{"compound": "orthorhombic elemental phosphorus", "space_group": "Cmce", "system": "substitutional sulfur atom (S(P)), 1 in every 24 substituted", "method": "LDA", "energy of substitution [eV]": 0.53}
{"compound": "rh-indium sesquioxide (0001)", "system": "film thickness 4.9 Å", "method": "PBE", "IP [eV]": 5.64, "experiment": "In2O3 (Ia-3): ionisation energy = 8.15 eV"}
{"compound": "3C-carborundum (110)", "space_group": "F-43m", "system": "film thickness: 13.9 Å, termination: H", "method": "HSE06", "electron affinity χ [eV]": 3.10}
{"compound": "B1 magnesia (001)", "system": "film thickness 8.3 Å", "method": "PBEsol", "remark": "doubtful: it includes the strain energy of another functional's geometry", "surface energy σ [J m⁻²]": 0.94, "experiment": "surface energy = 1.2 J/m² (rock-salt, (001) face)"}
{"compound": "trigonal C4 Si3 Sn1", "space_group": "P3m1", "system": "neutral tin vacancy (V(Sn)), biaxially strained by -1.5% in the (0001) plane (ordered-cell indices), supercell of 32 atoms", "method": "PBEsol", "remark": "doubtful: the moment doesn't fit the electron count, so bands are partly filled on this k-mesh", "net spin magnetization integrated over the cell [μB]": 0.993, "largest local magnetic moment (spin contribution) [μB]": 0.345}
{"compound": "monoclinic Mo1 S4 W1", "space_group": "Cm", "system": "two-dimensional crystal, layer count 2", "method": "PBE+D3(BJ)", "remark": "doubtful", "electron affinity χ [eV]": 3.99}
{"compound": "Tl", "space_group": "P63/mmc", "system": "(11-20) surface, 10.3 Å film", "method": "PBE", "remark": "doubtful", "mean density of states in a window of roughly ±0.2 eV centred on E_F [states/eV per atom]": 0.545}
{"compound": "Sc16Al15Au", "space_group": "Fm-3m", "method": "PBEsol", "mean density of states in a window of roughly ±0.4 eV centred on E_F [states/eV per atom]": 0.580}
{"compound": "rock salt zinc(II) oxide", "method": "SevenNet-l3i5 (machine-learned potential)", "atomic volume [Å³ per atom]": 10.2, "experiment": "ZnO (P63mc): volume = 11.90 Å³/atom (293 K, diffraction)"}
{"compound": "ZrTiGe2Si2", "space_group": "C2", "system": "(100) surface, 4.4 Å film", "method": "PBE", "work function Φ [eV]": 4.11}
{"compound": "α-germanium(II) sulfide", "method": "PBE0@PBE", "calculated energy band gap [eV]": 2.26, "experiment": "band gap = 1.65 eV"}
{"compound": "BaSrTi2O6", "space_group": "Cm", "system": "neutral Ti vacancy (site 1 of 2), 30-atom cell, from the pure elements", "method": "MACE-MPA-0+D3(BJ) (machine-learned potential)", "formation energy E_f [eV]": 14.15}
{"compound": "tetragonal niobium monophosphide (110)", "space_group": "I4₁md", "system": "film thickness 8.2 Å", "method": "revPBE", "remark": "doubtful: so small a gap may close between the k-points", "calculated energy band gap [eV]": 0.03, "experiment": "bulk NbP (I41md): band gap = 0 eV (a metal, no gap)"}
{"compound": "orthorhombic Hf1 N3 Ti1 Zr1 (010)", "space_group": "Imm2", "system": "film thickness 8.9 Å", "method": "PBEsol", "mean density of states in a window of roughly ±0.2 eV centred on E_F [states/eV per atom]": 0.454}
{"compound": "cubic hafnium oxysulfide (001)", "space_group": "P2₁3", "system": "film thickness 8.5 Å", "method": "PBEsol", "IP [eV]": 5.17}
{"compound": "monoclinic Al2 As1 In3 Sb4", "space_group": "Cm", "system": "neutral antimony-on-indium antisite defect (Sb(In)) (site 3 of 3), 30-atom host supercell, chemical potentials taken from the elemental phases", "method": "PBE", "remark": "doubtful", "formation energy E_f [eV]": 1.05}
{"compound": "Hf4ZrSe10", "space_group": "C2/m", "system": "sheet, 1 layer", "method": "vdW-DF-C09", "hole conductivity effective mass (directional harmonic mean) [m₀]": 0.174}
{"compound": "wurtzite CdS", "space_group": "P63mc", "system": "(11-20) surface, 8.3 Å film", "method": "HSE06@PBE", "electron affinity χ [eV]": 3.98, "experiment": "CdS (P63mc): electron affinity = 4.8 eV (single crystal, photoemission)"}
{"compound": "orthorhombic Hf1 O8 Ti1 Zr2", "space_group": "Amm2", "method": "r²SCAN", "remark": "doubtful", "hole conductivity effective mass (directional harmonic mean) [m₀]": 1.740}
{"compound": "trigonal C12 Hf2 Si9 Ta1", "space_group": "P31m", "method": "PET-OMat-S (machine-learned potential)", "atomic volume [Å³ per atom]": 11.7}
{"compound": "cubic Cd1 Mg3 O4", "space_group": "Pm-3m", "method": "PBE", "crystallographic density D_x [g/cm^3]": 4.725, "average nearest-neighbor distance ⟨d_NN⟩ [Å]": 2.221, "lattice parameter a [Å]": 4.442, "mean nearest-neighbour (NN) distance of cadmium for a coordination number of 6 [Å]": 2.221, "mean nearest-neighbour (NN) distance of magnesium for a coordination number of 6 [Å]": 2.221}
{"compound": "zinc blende cadmium(II) oxide", "system": "indium on the cadmium site (In(Cd)), 1 in every 16 substituted", "method": "r²SCAN", "lattice parameter a [Å]": 5.093, "average bond length at the dopant site (4 nearest neighbors) [Å]": 2.086, "ΔV_atom/V_atom [%]": -0.051}
{"compound": "WMoTe4", "space_group": "Pmma", "method": "rVV10", "lattice parameter a [Å]": 14.23, "lattice constant b [Å]": 3.599, "unit cell dimension c [Å]": 6.234, "crystallographic density D_x [g/cm^3]": 8.218, "average nearest-neighbor distance ⟨d_NN⟩ [Å]": 2.766, "avg. interlayer spacing [Å]": 7.116}
{"compound": "ThIr3B2", "space_group": "P6/mmm", "system": "Pd substituting for Ir, 1 in 18", "method": "PBEsol", "mean density of states in a window of roughly ±0.4 eV centred on E_F [states/eV per atom]": 0.373}